According to PET-OMat-S (machine-learned potential), AuPd2Sn in P3m1 has an elastic stiffness c44 of 22.92 GPa, a Voigt-Reuss-Hill Poisson ratio ν_VRH of 0.459, a polycrystalline longitudinal elastic wave velocity v_l of 2.973 km/s, a transverse sound velocity v_t of the polycrystalline aggregate of 0.819 km/s and a θ_D from elastic constants of 105.0 K. At the PET-OMat-S (machine-learned potential) level, BaAu3 in R-3m shows an elastic stiffness c44 of 14.32 GPa, a Voigt-Reuss-Hill Poisson ratio ν_VRH of 0.355, a polycrystalline longitudinal elastic wave velocity v_l of 2.625 km/s, a transverse sound velocity v_t of the polycrystalline aggregate of 1.245 km/s and a θ_D from elastic constants of 139.0 K. At the GFN1-xTB (tight binding) level, TaW7 in P4/mmm shows an elastic stiffness c44 of 204.7 GPa, a Voigt-Reuss-Hill Poisson ratio ν_VRH of 0.291, a polycrystalline longitudinal elastic wave velocity v_l of 5.374 km/s, a transverse sound velocity v_t of the polycrystalline aggregate of 2.916 km/s and a θ_D from elastic constants of 379.7 K. At the MACE-MPA-0 (machine-learned potential) level, Ba4SrAu2S8 in I4/mmm shows an elastic stiffness c44 of 15.63 GPa, a highest Γ-point phonon frequency of the simulation cell of 294.6 1/cm, a Voigt-Reuss-Hill Poisson ratio ν_VRH of 0.321, a polycrystalline longitudinal elastic wave velocity v_l of 3.465 km/s, a transverse sound velocity v_t of the polycrystalline aggregate of 1.778 km/s and a θ_D from elastic constants of 195.9 K. According to r2SCAN meta-GGA, LaPdSb in F-43m has an elastic stiffness c44 of 28.71 GPa, a Voigt-Reuss-Hill Poisson ratio ν_VRH of 0.315, a polycrystalline longitudinal elastic wave velocity v_l of 4.106 km/s, a transverse sound velocity v_t of the polycrystalline aggregate of 2.133 km/s and a θ_D from elastic constants of 238.3 K. At the SevenNet-l3i5 (machine-learned potential) level, Li3Hg2In3Te8 in P-4 shows an elastic stiffness c44 of 15.35 GPa, a Voigt-Reuss-Hill Poisson ratio ν_VRH of 0.310, a polycrystalline longitudinal elastic wave velocity v_l of 2.768 km/s, a transverse sound velocity v_t of the polycrystalline aggregate of 1.454 km/s and a θ_D from elastic constants of 148.3 K. According to PET-OMat-S (machine-learned potential), Cd3Hg2Zn2S7 in R3m has an elastic stiffness c44 of 17.07 GPa, a Voigt-Reuss-Hill Poisson ratio ν_VRH of 0.341, a polycrystalline longitudinal elastic wave velocity v_l of 3.908 km/s, a transverse sound velocity v_t of the polycrystalline aggregate of 1.921 km/s and a θ_D from elastic constants of 220.8 K. At the PET-OMat-S (machine-learned potential) level, HfZn2Si in P4/mmm shows an elastic stiffness c44 of 55.22 GPa, a Voigt-Reuss-Hill Poisson ratio ν_VRH of 0.278, a polycrystalline longitudinal elastic wave velocity v_l of 4.381 km/s, a transverse sound velocity v_t of the polycrystalline aggregate of 2.429 km/s and a θ_D from elastic constants of 320.5 K. At the DFT (PBEsol) level, LiPbAs in P4/nmm shows an elastic stiffness c44 of 18.52 GPa, a Voigt-Reuss-Hill Poisson ratio ν_VRH of 0.280, a polycrystalline longitudinal elastic wave velocity v_l of 3.284 km/s, a transverse sound velocity v_t of the polycrystalline aggregate of 1.816 km/s and a θ_D from elastic constants of 216.9 K. At the HSE06 hybrid DFT level, Al2Tl2TeSe3 in P3m1 shows an elastic stiffness c44 of 22.85 GPa, a Voigt-Reuss-Hill Poisson ratio ν_VRH of 0.268, a polycrystalline longitudinal elastic wave velocity v_l of 3.472 km/s, a transverse sound velocity v_t of the polycrystalline aggregate of 1.954 km/s and a θ_D from elastic constants of 220.7 K. According to SevenNet-l3i5+D3(BJ) (machine-learned potential), ordered Ba0.25Ca0.75O in P4/mmm has an elastic stiffness c44 of 45.85 GPa, a Voigt-Reuss-Hill Poisson ratio ν_VRH of 0.255, a polycrystalline longitudinal elastic wave velocity v_l of 6.237 km/s, a transverse sound velocity v_t of the polycrystalline aggregate of 3.578 km/s and a θ_D from elastic constants of 467.9 K. At the PET-OMat-S (machine-learned potential) level, Co3AlNi2 in P3m1 shows an elastic stiffness c44 of 78.42 GPa, a Voigt-Reuss-Hill Poisson ratio ν_VRH of 0.282, a polycrystalline longitudinal elastic wave velocity v_l of 5.986 km/s, a transverse sound velocity v_t of the polycrystalline aggregate of 3.297 km/s and a θ_D from elastic constants of 487.9 K. According to PET-OMat-S (machine-learned potential), Zr2Ir3In2 in R-3m has an elastic stiffness c44 of 36.28 GPa, a Voigt-Reuss-Hill Poisson ratio ν_VRH of 0.349, a polycrystalline longitudinal elastic wave velocity v_l of 4.098 km/s, a transverse sound velocity v_t of the polycrystalline aggregate of 1.974 km/s and a θ_D from elastic constants of 245.7 K. According to PET-OMAD-S (machine-learned potential), YZrSb2 in R-3m has an elastic stiffness c44 of 70.00 GPa, a Voigt-Reuss-Hill Poisson ratio ν_VRH of 0.302, a polycrystalline longitudinal elastic wave velocity v_l of 4.444 km/s, a transverse sound velocity v_t of the polycrystalline aggregate of 2.368 km/s and a θ_D from elastic constants of 265.9 K. According to PET-OMat-S (machine-learned potential), Cu2AuIn2 in P3m1 has an elastic stiffness c44 of 22.90 GPa, a Voigt-Reuss-Hill Poisson ratio ν_VRH of 0.365, a polycrystalline longitudinal elastic wave velocity v_l of 3.388 km/s, a transverse sound velocity v_t of the polycrystalline aggregate of 1.561 km/s and a θ_D from elastic constants of 197.8 K. According to PET-OMat-S (machine-learned potential), Ba3Mg2Cu2As4 in P-3m1 has an elastic stiffness c44 of 31.97 GPa, a Voigt-Reuss-Hill Poisson ratio ν_VRH of 0.225, a polycrystalline longitudinal elastic wave velocity v_l of 4.290 km/s, a transverse sound velocity v_t of the polycrystalline aggregate of 2.555 km/s and a θ_D from elastic constants of 282.4 K. According to PET-MAD-S 1.6 (machine-learned potential), SrCa3Ag6Al2 in R3m has an elastic stiffness c44 of 19.56 GPa, a Voigt-Reuss-Hill Poisson ratio ν_VRH of 0.294, a polycrystalline longitudinal elastic wave velocity v_l of 3.842 km/s, a transverse sound velocity v_t of the polycrystalline aggregate of 2.077 km/s and a θ_D from elastic constants of 245.2 K. At the PET-OMAD-S (machine-learned potential) level, RbZnLuBr6 in P312 shows an elastic stiffness c44 of 5.54 GPa, a Voigt-Reuss-Hill Poisson ratio ν_VRH of 0.347, a polycrystalline longitudinal elastic wave velocity v_l of 2.269 km/s, a transverse sound velocity v_t of the polycrystalline aggregate of 1.098 km/s and a θ_D from elastic constants of 113.0 K. According to SevenNet-l3i5 (machine-learned potential), Sr2NiCuSb2 in P-6m2 has an elastic stiffness c44 of 21.95 GPa, a Voigt-Reuss-Hill Poisson ratio ν_VRH of 0.312, a polycrystalline longitudinal elastic wave velocity v_l of 3.800 km/s, a transverse sound velocity v_t of the polycrystalline aggregate of 1.988 km/s and a θ_D from elastic constants of 223.9 K. According to SevenNet-l3i5 (machine-learned potential), InGdPtGe2 in I-4m2 has an elastic stiffness c44 of 4.83 GPa, a Voigt-Reuss-Hill Poisson ratio ν_VRH of 0.463, a polycrystalline longitudinal elastic wave velocity v_l of 3.142 km/s, a transverse sound velocity v_t of the polycrystalline aggregate of 0.825 km/s and a θ_D from elastic constants of 102.3 K. At the PET-OMAD-S (machine-learned potential) level, Sn2AsI in R-3m shows an elastic stiffness c44 of 21.88 GPa, a Voigt-Reuss-Hill Poisson ratio ν_VRH of 0.336, a polycrystalline longitudinal elastic wave velocity v_l of 2.936 km/s, a transverse sound velocity v_t of the polycrystalline aggregate of 1.460 km/s and a θ_D from elastic constants of 157.9 K. According to MACE-MPA-0 (machine-learned potential), Li5Ag in P-62m has an elastic stiffness c44 of 8.90 GPa, a Voigt-Reuss-Hill Poisson ratio ν_VRH of 0.300, a polycrystalline longitudinal elastic wave velocity v_l of 3.838 km/s, a transverse sound velocity v_t of the polycrystalline aggregate of 2.050 km/s and a θ_D from elastic constants of 260.1 K. According to PET-OMat-S (machine-learned potential), ScV2B6 in P6/mmm has an elastic stiffness c44 of 219.1 GPa, a Voigt-Reuss-Hill Poisson ratio ν_VRH of 0.151, a polycrystalline longitudinal elastic wave velocity v_l of 10.81 km/s, a transverse sound velocity v_t of the polycrystalline aggregate of 6.933 km/s and a θ_D from elastic constants of 1112 K. At the r2SCAN meta-GGA level, Au shows an elastic stiffness c44 of 26.54 GPa, a Voigt-Reuss-Hill Poisson ratio ν_VRH of 0.442, a polycrystalline longitudinal elastic wave velocity v_l of 3.109 km/s, a transverse sound velocity v_t of the polycrystalline aggregate of 1.004 km/s and a θ_D from elastic constants of 130.8 K. Measurements on Au (Fm-3m) find a C44 of 42 GPa (fcc), a Poisson's ratio of 0.42 (hard drawn), a longitudinal speed of sound of 3.24 km/s (approximate), a transverse speed of sound of 1.2 km/s (polycrystal, 295 K) and a Debye temperature of 165 K (low-temperature value).